Simulation summary

According to r²SCAN+rVV10, ZnRh2SiS6 (space group Imm2) has a calculated direct band gap of 1.49 eV.
According to r2SCAN, CaCu4O3 (space group Ima2) has a calculated direct band gap of 1.51 eV.
At the r²SCAN+U level, NiCrO3 (space group P-1) shows a shear modulus G of 100 GPa and an E-modulus of 257 GPa.
At the r²SCAN+U level, LiCuMnSnO4 (space group I-4) shows a mass density of 4.99 g/cm³, a ΔE vs. competing phases of 212 meV atom⁻¹ and an electronic DOS g(E_F) of 0.01 per eV per atom.
According to r2SCAN, O5Pt3Rh (space group Pm) has a calculated band gap of 0.00 eV.
According to r²SCAN+rVV10, Ga2PdTe5Zn (space group P21/m) has a mass density of 6.15 g/cm³, a ΔE vs. competing phases of 24 meV atom⁻¹, a cohesive energy of 3.16 eV per atom and an electronic DOS g(E_F) of 0.09 per eV per atom.
According to r2SCAN, Al17Fe9Zn (space group I4mm) has a formation energy of -0.22 eV per atom.
According to r2SCAN, Li2O (space group Fddd) has a cell volume per atom of 8.3 Å³ per atom. Experimentally, Li2O (Fm-3m) has a volume of 8.23 Å³/atom (diffraction).
According to r2SCAN, a (130) slab of O6PdTi2 (space group Cmmm) has a γ_surf of 1.25 J/m^2.
At the r²SCANh level, BiFeO5Si (space group Cc) shows a calculated direct band gap of 2.97 eV, a mass density of 6.53 g/cm³ and a ΔE vs. competing phases of 57 meV atom⁻¹.
At the HSE06 level, Ac2O9Si3 (space group I23) shows a calculated direct band gap of 3.09 eV.
According to r2SCAN, As4La3Li3 (space group I-43d) has a magnetization M of 0.00 μB per atom.